First-principles data

## ZrZn2Al in P4/mmm
r²SCAN results
net magnetic moment μ: 0.00 Bohr magnetons per atom

## Li₃Cu₂As₂ in R-3m, No. 166
r²SCAN results
net magnetic moment μ: 0.00 Bohr magnetons per atom

## stannite Cu₂ZnGeS₄
HSE results
formation energy from the elements: -0.58 eV atom⁻¹

## Ca₂Ir₂PtSi₅ in Ibam, No. 72, no spin
r²SCAN results
mass per unit volume: 7.89 g/cm³
cohesive energy of the solid: 5.57 eV atom⁻¹
electronic density of states at the Fermi level N(E_F): 0.42 per eV per atom

## La₂YbO₄ in R-3m, No. 166
GGA-PBE results
mass per unit volume: 7.50 g/cm³
energy relative to competing phases: 101 meV per atom
cohesive energy of the solid: 6.39 eV atom⁻¹

## Co₂S₂BrCl in Pmm2, No. 25
HSE results
calculated bandgap energy: 1.15 eV

## Cs₂CrP₂ in P-1, No. 2
r²SCAN+rVV10 results
mass per unit volume: 3.95 g/cm³
energy relative to competing phases: 41 meV per atom
cohesive energy of the solid: 2.98 eV atom⁻¹

## ZnBe₄O₅ in P2₁, No. 4
r²SCAN results
shear modulus G: 126.1 GPa
Young's modulus: 314 GPa

## pyrochlore Ca₂Os₂O₇
r²SCAN results
net magnetic moment μ: 0.55 Bohr magnetons per atom

## GdAu in Cmcm, No. 63
r²SCAN results
net magnetic moment μ: 0.00 Bohr magnetons per atom

## NaNb₃Se₆ in P-62m, No. 189
r²SCAN+rVV10 results
mass per unit volume: 5.38 g/cm³
energy relative to competing phases: 9 meV per atom
cohesive energy of the solid: 4.87 eV atom⁻¹
electronic density of states at the Fermi level N(E_F): 0.42 per eV per atom

## Ca₂Co₂GaSi₃ in Amm2, No. 38
r²SCAN results
V/N: 16.9 Å3/atom

## TlFeO₂ in R-3c, No. 167, transition: Néel
r²SCAN+U fit to orders, Monte Carlo results
antiferromagnetic ordering temperature T_N by total-energy mapping: 751 K

## Sr₃PbTe₄ in Pm-3m, No. 221
r²SCAN+rVV10 results
calculated E_g (direct): 1.66 eV

## Ru₆IrB₃ in P6₃mc, No. 186
r²SCAN results
V/N: 11.4 Å3/atom

## CrSO4 in C2/c
r²SCAN+rVV10 results
V/N: 12.0 Å3/atom

## Mg₂Hf₅W₅Rh₆ in P-3m1, No. 164
GGA-PBE results
V/N: 16.7 Å3/atom

## KNi₂Te₃ in R-3m, No. 166
GGA-PBE results
calculated bandgap energy: 0.08 eV

## CuNi(OH)₂F₂ in P2₁, No. 4
r²SCAN+rVV10 results
V/N: 8.5 Å3/atom

## CsMnI₃ in P6₃/mmc, No. 194
r²SCAN+U+rVV10 results
V/N: 39.6 Å3/atom
measured: volume = 40.42 Å³/atom (diffraction)

## Ni₃Pd₃Si₂B in P-62m, No. 189
r²SCAN results
net magnetic moment μ: 0.00 Bohr magnetons per atom

## BiBr3 in P63/mmc
r²SCAN+D4 results
mass per unit volume: 4.70 g/cm³
energy relative to competing phases: 96 meV per atom
measured: BiBr3 (P21/c): density = 5.7 g/cm³ (298 K)

## U2PtC2 in I4/mmm
r²SCAN results
mass per unit volume: 14.55 g/cm³
energy relative to competing phases: 0 meV per atom
cohesive energy of the solid: 6.86 eV atom⁻¹
electronic density of states at the Fermi level N(E_F): 0.64 per eV per atom

## Ag₂InAlTe₄ in I-4, No. 82
r²SCAN+rVV10 results
net magnetic moment μ: 0.00 Bohr magnetons per atom